Formula & Symmetry & Case & Theory & Remark & Result & expt. \\
\hline
t-zirconium oxide(100) surface & - & 9.1 Å film & HSE06 & - & valence band maximum below the vacuum level 6.0 eV & - \\
Ca3Ag3As2P & P-6 & - & PBEsol & - & ΔE$_f$ -0.8 eV/atom & - \\
α-quartz germanium oxide(0001) surface & P3$_1$21, no. 152 & 9.4 Å film & HSE06@PBE & - & valence band maximum below the vacuum level 9.5 eV & - \\
GaThSi & I-4m2, no. 119 & neutral Th vacancy (next to 4 Ga and 8 Si), 30-atom cell & r2SCAN & - & density of states within about 0.4 eV of the Fermi energy 0.556 states/eV per atom & - \\
wurtzite cadmium(II) telluride(10-10) surface & P6$_3$mc, no. 186 & 4.0 Å film & PBE & - & theoretical band-gap energy 2.0 eV & CdTe (P63mc): band gap = 1.47 eV (film, UV-Vis absorption) \\
niobium oxydiiodide & C2, no. 5 & 2D slab, 2 layers & PBE+D3(BJ) & - & energy of cleavage 0.3 J/m² & - \\
AlCrMo(110) surface & I4mm, no. 107 & 11.0 Å film & PW91 & doubtful & electron work function 4.7 eV & - \\
Tl$_3$Th(111) surface & Pm-3m, no. 221 & 5.5 Å film & r2SCAN+SOC & - & electron work function 3.6 eV & - \\
TaY$_3$O$_7$ & Cmcm, no. 63 & - & PBEsol & - & V/N 13 Å3/atom & TaY3O7 (C2221): volume = 13.17 Å³/atom (diffraction) \\
2H-tungsten(IV) sulfide & - & 2D slab, 3 layers & HSE06@PBE & - & valence band maximum below the vacuum level 5.4 eV & WS2 (R3m): ionisation energy = 5.74 eV (film, 1 layer) \\
quartz (silicon(IV) oxide) & P3$_1$21, no. 152 & neutral Li interstitial, 27-atom cell, Si-rich & LDA & doubtful: it includes the strain energy of another functional's geometry & E$_{form}$ 0.8 eV & - \\
anhydrite II (anhydrous calcium sulfate) & - & neutral Ca vacancy, 48-atom cell, from the pure elements & r2SCAN+rVV10 & - & E$_{form}$ 12.3 eV & - \\
HfSTe & P3m1, no. 156 & 2D slab, 2 layers & PBE+D3(BJ) & - & energy of cleavage 0.4 J/m² & - \\
BiInNi$_2$(100) surface & Pmn2$_1$, no. 31 & 8.1 Å film & PBEsol & - & density of states within about 0.2 eV of the Fermi energy 0.661 states/eV per atom & - \\
ThCr2Si2-type Co$_2$LaP$_2$(101) surface & I4/mmm, no. 139 & 3.5 Å film & r2SCAN & - & magnetic moment 0.3 μ_B/atom & - \\
PtNiSi2 & P4mm & (110) surface, 6.9 Å film & PBEsol & - & E$_{surf}$ 1.0 J/m² & - \\
Mg2CdZnS4 & R3m & P substituting for S (next to 1 Mg and 3 Zn), 1 in 16 & PBEsol & - & theoretical E$_{LUMO}$ − E$_{HOMO}$ 0.000 eV & - \\
Al2PAs & P3m1 & neutral As vacancy, 36-atom cell, from the pure elements & PBE+D4 & doubtful: it includes the strain energy of another functional's geometry & E$_{form}$ 4.2 eV & - \\
HgCd2S2Se & P3m1 & (11-20) surface, 4.2 Å film & PBEsol & - & theoretical E$_g$ (direct) 1.724 eV & - \\
Zn$_5$MgO$_6$ & Cm, no. 8 & substitutional Fe on the Zn site (site 3 of 5), 20% Fe & PBEsol & doubtful: the moment doesn't fit the electron count, so bands are partly filled on this k-mesh & theoretical E$_{LUMO}$ − E$_{HOMO}$ 0.000 eV & - \\
6H-cadmium diiodide & P-3m1, no. 164 & 2D slab, 2 layers & LDA & - & valence band maximum below the vacuum level 6.3 eV & - \\
Pt2B & P63/mmc & - & PBE & - & a 2.939 angstrom; c 10.42 angstrom; ρ 17.08 g/cm³; mean nearest-neighbour (NN) spacing 2.197 angstrom; shortest nearest-neighbor distance 2.197 angstrom & - \\
Cd2Zn8S8TeSe & Pm & - & Stillinger-Weber (force field) & - & modulus of rigidity (Hill average) 35.66 GPa; Young's modulus (Voigt–Reuss–Hill average) 93.96 GPa; highest Γ-point phonon frequency of the simulation cell 452.8 cm⁻¹; CdZn$_4$S$_4$Te–CdZn$_4$S$_4$Se mixing energy (R3m endmembers as reference) 0.731 meV per atom & - \\
TiSnSSe3 & Cm & sheet, 1 layer & PBE+D3(BJ) & - & density of states within about 0.2 eV of the Fermi energy 0.201 states/eV per atom & - \\